tetragonal ordered Mg0.5Zn0.5O (P4/mmm, tetragonal) by PBE+U (remark: doubtful: it includes the strain energy of another functional's geometry) => E_mix (ref. ZnO and MgO, both Fm-3m) -4.630 meV/atom
polar orthorhombic hafnium oxide(100) surface (Pca21, orthorhombic), film 5.2 angstroms in thickness by HSEsol (remark: doubtful: the cells may differ in a second way, such as a distortion that only some of them made, so their differences needn't come from the stated change) => calculated lowest direct band-gap energy E_dir 5.572 eV [experiment: bulk HfO2 (monoclinic, P21/c): smallest direct gap = 5.61 eV (powder, 300 K, diffuse reflectance)]
orthorhombic Nb2CrCN2(001) surface (Immm, orthorhombic), film 13.8 angstroms in thickness by PBEsol => net magnetization 0.38 μB/atom
trigonal MgGeN2 (magnesium germanium nitride) (P3m1, trigonal), neutral V_Mg defect, -2.25% biaxial epitaxial strain on (0001) (ordered-phase indexing), 36-atom simulation cell by LDA => calculated HOMO-LUMO energy gap ΔE_HL 0.021 eV
monoclinic ordered In0.75Ga0.25Te0.5Se0.5 (Cm, monoclinic) by LDA => average volume per atom 30.0 Å³/atom
In2GaAlN4 (P3m1), neutral Al-on-Ga antisite, 32-atom cell, from the pure elements by PBE => ΔE_f -1.72 eV
PtPdTe2Se2 (Pm), neutral Te-on-Pd antisite, 24-atom cell by LDA => D(E) averaged from about 0.4 eV below to about 0.4 eV above E_F 0.405 states/eV per atom
Ta2WMoSe8 (Pmm2), neutral Ta vacancy (site 2 of 2), 24-atom cell, from the pure elements by vdW-DF-C09 (remark: doubtful: it includes the strain energy of another functional's geometry) => ΔE_f 4.59 eV
zinc-blende GaSb (F-43m) by PBEsol => average volume per atom 28.5 Å³/atom
BiSbSe2Te (R-3m), sheet, 1 layer by PBEsol+D3 (remark: doubtful: it includes the strain energy of another functional's geometry) => formation energy per atom -0.17 eV atom⁻¹
cubic lanthanum oxide (Ia-3, cubic), Zr_La defect (site 2 of 2), 1 of 16 replaced by PBE => calculated max. energy gap near E_F 3.303 eV, calculated HOMO-LUMO energy gap ΔE_HL 0.000 eV [experiment: La2O3 (C-form, Ia-3): optical gap = 5.6 eV (film, onset of strong absorption, UV absorption edge)]
K2MnPI (Ima2), neutral P-on-Mn antisite, 30-atom cell by PBE (remark: not the ground state) => mean radial displacement of the defect's first coordination shell (positive outward) -0.181 Å, max. displacement of host atoms 0.618 Å
trigonal ordered Ga0.5Al0.5Sb (P3m1, trigonal), neutral V_Sb defect (site 1 of 6), 36-atom supercell, elemental reference states by PET-OMat-S+D3(BJ) (machine-learned potential) => ΔE_f 2.76 eV
rhombohedral gallium aluminum oxide (GaAlO3) (R-3, rhombohedral), neutral V_O defect, 40-atom supercell, elemental reference states by MACE-MPA-0+D3(BJ) (machine-learned potential) => ΔE_f 6.09 eV
hexagonal indium copper antimonide (InCu2Sb) (P-6m2, hexagonal), (11-20) surface, film 10.5 angstroms in thickness by PBE => calculated bandgap energy 0.00 eV
alpha-silicon nitride, C_N defect (site 3 of 4), 1 of 16 replaced by HSE06@PBE => calculated max. energy gap near E_F 3.281 eV, calculated HOMO-LUMO energy gap ΔE_HL 2.015 eV, M_tot per cell 1 Bohr magnetons, largest local spin magnetic moment μ_spin 0.231 Bohr magnetons [experiment: undoped Si3N4 (P31c): optical gap = 5.6 eV (powder, diffuse reflectance edge)]
MgBi intermetallic, (11-20)-oriented film, thickness t ≈ 9 Å by r2SCAN+D3(BJ) => calculated bandgap energy 0.00 eV
rhombohedral NbTaCN (R3m, rhombohedral), Ti_Nb defect, 1 of 7 replaced by PBE => D(E) averaged from about 0.4 eV below to about 0.4 eV above E_F 0.321 states/eV per atom
Ru3Rh (Pmmn), (010) surface, 4.3 Å film by PBEsol => calculated bandgap energy 0.00 eV
tetragonal ordered Cs0.5Rb0.5Ti2CP (I4mm, tetragonal) by PBE0 (remark: doubtful: it includes the strain energy of another functional's geometry) => E_mix (ref. RbTi2CP and CsTi2CP, both P4mm) 3.473 meV/atom
rock-salt zirconium carbide (Fm-3m, cubic) by LDA => D(E) averaged from about 0.4 eV below to about 0.4 eV above E_F 0.166 states/eV per atom
InBi (indium bismuthide), (110)-oriented film, ca. 10 Å thick, outermost bismuth exchanged for phosphorus by PBE => ionization potential (IP) 4.70 eV
Zr2CSn MAX phase by PBEsol => formation energy per atom -0.89 eV atom⁻¹
AlBN2 (P3m1), (11-20) surface, 5.7 Å film by r²SCAN => calculated bandgap energy 2.86 eV
Al8N5P3 (P3m1), Pb substituting for Al (site 5 of 8), 4.17% Pb by PBE => D(E) averaged from about 0.4 eV below to about 0.4 eV above E_F 0.059 states/eV per atom
monoclinic magnesium tin zinc oxide (MgSn3Zn2O6) (Pm, monoclinic), neutral V_O defect (next to 3 Sn and 1 Zn), 24-atom host supercell by r2SCAN0 (remark: doubtful) => M_tot per cell 0.500 Bohr magnetons, largest local spin magnetic moment μ_spin 0.101 Bohr magnetons
orthorhombic ordered Hf0.5Zr0.5O2 (Pmmn, orthorhombic) by PBE => average volume per atom 11.4 Å³/atom
CdZn2Te2Se (P3m1) by HSE06@PBE => calculated bandgap energy 0.82 eV
monoclinic ordered W0.5Mo0.5InAs(100) surface (C2/m, monoclinic), film 14.0 angstroms in thickness by PBEsol => vacuum work function 4.15 eV
trigonal titanium niobium aluminum carbide (TiNb3Al2C2) (P3m1, trigonal), neutral V_Al defect (next to 6 Al and 6 Nb), 32-atom supercell, elemental reference states by PET-MAD-S 1.6 (machine-learned potential) => ΔE_f 3.09 eV
Ni (Fm-3m), (001) surface, 5.2 Å film by LDA (remark: doubtful: it includes the strain energy of another functional's geometry) => specific surface energy 2.93 J/m² [experiment: Ni (Fm-3m): mean surface energy = 2.385 J/m² (high temperature, printed temperature unit doubtful)]
monoclinic ordered Sc0.8In0.2N(100) surface (C2/m, monoclinic), film 4.6 angstroms in thickness by PBE (remark: doubtful: it includes the strain energy of another functional's geometry) => specific surface energy 3.35 J/m²